* Mo$_6$CuAl in Pm$\bar{3}$: DFT (r2SCAN) (remark: doubtful) N(E) within ~0.2 eV of E$_F$ 0.526 states/eV per atom
* ZrCoGe in P4/nmm: AM05 N(E) within ~0.2 eV of E$_F$ 0.903 states/eV per atom
* Mo3Co3Al2 in R32, at 12 GPa: hybrid DFT (HSE06) N(E) within ~0.2 eV of E$_F$ 0.600 states/eV per atom
* HfZrIn in P4/nmm, biaxial ε$_∥$ = -3.6%, (110) plane: DFT-LDA N(E) within ~0.2 eV of E$_F$ 0.862 states/eV per atom
* La2Ni3P4 in P-4m2: DFT (r2SCAN) N(E) within ~0.2 eV of E$_F$ 0.387 states/eV per atom
* cubic SrFeO$_3$, biaxial ε$_∥$ = -1.5%, (110) plane: DFT (r2SCAN) N(E) within ~0.2 eV of E$_F$ 0.177 states/eV per atom, spin polarization near the Fermi level 0.43 %, max. atomic spin moment m$_s$ 3.193 μB, strain energy 5.435 meV atom⁻¹, average in-plane stress (σ$_{xx}$ + σ$_{yy}$)/2 (tensile > 0) -5.306 GPa [experiment: unstrained SrFeO3 (cubic perovskite, Pm-3m): ordered moment 2.7 μB (for Fe, spiral order, near-stoichiometric oxygen)]
* HfTaNb in Imma: DFT (PBEsol) N(E) within ~0.2 eV of E$_F$ 1.808 states/eV per atom, Hill-averaged shear modulus G$_H$ 33.77 GPa, Hill-averaged Young's modulus 94.71 GPa, direction-averaged Drude plasma frequency 4.342 eV, orientation-averaged ρλ product 7.869 10⁻¹⁶ Ω m², Hill-averaged Poisson ratio 0.402
* PbGe$_3$ in R3m, using the SnGe$_3$ cell parameters: DFT-LDA N(E) within ~0.2 eV of E$_F$ 0.083 states/eV per atom
* Al$_2$TaC$_3$ in P$\bar{3}$m1, +2% (10$\bar{1}$0) biaxial strain, out-of-plane dimension fixed: hybrid DFT (HSE06) N(E) within ~0.2 eV of E$_F$ 0.211 states/eV per atom, strain energy 13.49 meV atom⁻¹, average in-plane stress (σ$_{xx}$ + σ$_{yy}$)/2 (tensile > 0) 10.20 GPa
* Pd2Ga3 in P-3m1: HSE12s N(E) within ~0.2 eV of E$_F$ 0.234 states/eV per atom
* Ta$_2$Mo$_3$N$_5$ in P$\bar{6}$m2: optPBE-vdW N(E) within ~0.2 eV of E$_F$ 0.455 states/eV per atom
* Mg$_2$Pd$_2$Al in Immm: AM05 N(E) within ~0.2 eV of E$_F$ 0.377 states/eV per atom
* Mo$_2$VSi$_6$ in C222: DFT (r2SCAN) N(E) within ~0.2 eV of E$_F$ 0.294 states/eV per atom
* In$_3$Te$_4$ in R$\bar{3}$m, biaxial ε$_∥$ = +1%, (0001) plane: HISS N(E) within ~0.2 eV of E$_F$ 0.192 states/eV per atom
* HfNi2Si2 in I4/mmm: r2SCAN-L N(E) within ~0.2 eV of E$_F$ 0.526 states/eV per atom
* ordered ScTe$_{0.5}$S$_{0.5}$ in P6$_3$/mmc, using the Y$_2$TeS cell parameters: hybrid DFT (HSE06) N(E) within ~0.2 eV of E$_F$ 0.306 states/eV per atom
* TiN in P$\bar{6}$m2, using the MoN cell parameters: hybrid DFT (HSE06) N(E) within ~0.2 eV of E$_F$ 0.106 states/eV per atom, spin polarization near the Fermi level -22.77 %, max. atomic spin moment m$_s$ 0.664 μB
* RuLiZn$_2$ in Fm$\bar{3}$m: r2SCAN+SOC N(E) within ~0.2 eV of E$_F$ 0.444 states/eV per atom
* CaZnSi$_2$ in R$\bar{3}$m, using the CaZnGa$_2$ cell parameters: DFT (PBEsol) N(E) within ~0.2 eV of E$_F$ 0.399 states/eV per atom, Fermi velocity averaged over the Fermi surface 6.771 10⁵ m/s, direction-averaged Drude plasma frequency 6.145 eV, Drude plasma frequency for light polarized in the basal plane 7.153 eV, c-axis unscreened plasma energy 3.313 eV, orientation-averaged ρλ product 11.67 10⁻¹⁶ Ω m²
* RuIrGa$_2$ in Fm$\bar{3}$m: DFT-LDA N(E) within ~0.2 eV of E$_F$ 0.330 states/eV per atom
* Ti$_2$MoCu$_6$ in P6/mmm: mBEEF N(E) within ~0.2 eV of E$_F$ 0.400 states/eV per atom
* CdSnSeTe in R3m, on the lattice of CdZnSeTe: DFT-LDA (remark: doubtful: a control may not isolate what it is meant to, or may not be quite as described) N(E) within ~0.2 eV of E$_F$ 0.545 states/eV per atom, Fermi velocity averaged over the Fermi surface 5.508 10⁵ m/s
* CoIn$_2$Cu in P4/mmm: DFT (PBEsol) (remark: not the ground state) N(E) within ~0.2 eV of E$_F$ 0.397 states/eV per atom, Fermi velocity averaged over the Fermi surface 5.704 10⁵ m/s, spin polarization near the Fermi level -16.21 %, Hill-averaged shear modulus G$_H$ 40.70 GPa, Hill-averaged Young's modulus 109.9 GPa, elastic tensor component C$_{11}$ 156.9 GPa
* ordered Sn$_{0.5}$Ge$_{0.5}$ in C2/m, 2 GPa: mBEEF N(E) within ~0.2 eV of E$_F$ 0.009 states/eV per atom
* Cu2Zn4AlSi in P-6m2, on the lattice of Pt2Zn4AlSi: HSE12s N(E) within ~0.2 eV of E$_F$ 0.249 states/eV per atom
* LaAg$_3$In$_2$ in Cmmm: LAK N(E) within ~0.2 eV of E$_F$ 0.395 states/eV per atom
* Lu2CuAl3 in Cm: rVV10 N(E) within ~0.2 eV of E$_F$ 0.617 states/eV per atom
* CaIrB in P$\bar{6}$m2: N12 N(E) within ~0.2 eV of E$_F$ 0.359 states/eV per atom, Fermi velocity averaged over the Fermi surface 5.649 10⁵ m/s, Hill-averaged shear modulus G$_H$ 39.90 GPa, Hill-averaged Young's modulus 107.9 GPa, elastic tensor component C$_{11}$ 232.3 GPa, elastic tensor component C$_{12}$ 168.1 GPa
* TaPt in Cmcm: HSE12s N(E) within ~0.2 eV of E$_F$ 0.520 states/eV per atom, Fermi velocity averaged over the Fermi surface 4.222 10⁵ m/s
* Co$_2$FeAl in Fm$\bar{3}$m: DFT-LDA N(E) within ~0.2 eV of E$_F$ 0.482 states/eV per atom, Fermi velocity averaged over the Fermi surface 3.908 10⁵ m/s, spin polarization near the Fermi level -6.86 %, max. atomic spin moment m$_s$ 2.543 μB [experiment: CoFe0.5Al0.5 (Pm-3m): ordered moment 2.68 μB (film, 10 nm, for Fe, 300 K, XMCD sum rules)]
* MnIr5 in Cmmm: DFT (r2SCAN) N(E) within ~0.2 eV of E$_F$ 0.804 states/eV per atom, spin polarization near the Fermi level 23.06 %, max. atomic spin moment m$_s$ 3.474 μB
* CaRu$_2$P$_2$ in I4/mmm: r2SCAN+rVV10 N(E) within ~0.2 eV of E$_F$ 0.257 states/eV per atom